* monoclinic AsSe2 (space group C2/m): rVV10 CBM effective mass 0.23 m_e
* orthorhombic TiV2Mn (space group Immm): HSE06 hybrid DFT (remark: doubtful: it includes the strain energy of another functional's geometry) heat of formation 0.21 eV atom⁻¹
* tetragonal Pt5PbSi (space group P4/mmm): r2SCAN+rVV10 electronic DOS in a window of about ±0.4 eV centered on the Fermi energy 0.202 states/eV per atom
* trigonal Y2CF2 (space group P-3m1): HSE06 hybrid DFT lattice constant a 3.652 Å, c lattice constant 6.363 Å, crystal density 5.146 g/cm^3, mean distance to the closest neighbouring atom 2.403 Å, shortest interatomic distance d_min 2.379 Å [lab value: a = 3.665, c = 6.297 Å (300 K, powder XRD)]
* Ni2Zn3Ge (space group Fd-3m): BEEF-vdW electronic DOS in a window of about ±0.4 eV centered on the Fermi energy 0.331 states/eV per atom
* 6R-TaS2, niobium substituting for tantalum (NbTa) (site 2 of 2), 12.5% Nb: r2SCAN-L (remark: doubtful: the cells may differ in a second way, such as a distortion that only some of them made, so their differences needn't come from the stated change) electronic DOS in a window of about ±0.4 eV centered on the Fermi energy 0.506 states/eV per atom
* monoclinic Mg2Cd2ZnS3Se2 (space group Cm): HSE06 hybrid DFT computed bandgap energy 2.58 eV
* LiNbO3-type ZnSnO3 (space group R3c), Be substituting for Zn, 1 in 8: r2SCAN meta-GGA lattice constant a 5.224 Å, c lattice constant 14.11 Å, average of the 3 shortest interatomic distances from the doping site 1.621 Å, volumetric strain based on volume per atom -1.065 %
* Pb2CdS3 (space group Imm2), (100) surface, 6.3 Å film: rev-vdW-DF2 computed bandgap energy 0.00 eV
* orthorhombic PbO2 (space group Pnma), iron substituting for lead (FePb), 1 in 8: r2SCAN meta-GGA lattice constant a 8.078 Å, length of lattice vector b 3.495 Å, c lattice constant 5.616 Å, average of the 7 shortest interatomic distances from the doping site 2.057 Å, volumetric strain based on volume per atom -1.075 %
* hexagonal NbNi7 (space group P-6m2), neutral niobium antisite on the nickel site (NbNi) (site 3 of 3), 24-atom cell: r2SCAN+SOC (remark: doubtful: the average over energy may be far from the value at the Fermi level itself, and can even change the other way) electronic DOS in a window of about ±0.4 eV centered on the Fermi energy 1.030 states/eV per atom
* rhombohedral SiBiTe3 (space group R-3), 2D sheet, 3 layers: rev-vdW-DF2 EA 4.20 eV
* trigonal WTiSiC3 (space group P3m1), germanium substituting for carbon (GeC) (next to 1 Ti and 3 W), 1 in 12: r2SCAN+SOC energy of substitution 1.64 eV
* orthorhombic La2ZrO5 (space group Cmcm), yttrium substituting for lanthanum (YLa), 1 in 8: r2SCAN+rVV10 energy of substitution -0.40 eV
* Ca2MgCu3Sn4 (space group C222), Ni substituting for Cu (8-fold site), 1 in 9: DFT (PBEsol) electronic DOS in a window of about ±0.4 eV centered on the Fermi energy 0.383 states/eV per atom
* tetragonal Ti4NiCo (space group P4/mmm): DFT (PBEsol) (remark: doubtful) largest local spin magnetic moment μ_spin 0.428 μ_B